C14H10CuN2O8 (P-1): calculated and measured properties

Volume: calculated: r2SCAN+rVV10 9.03 Å³/atom | experiment: 9.48 Å³/atom (293 K, diffraction); 9.38 Å³/atom (180 K, diffraction)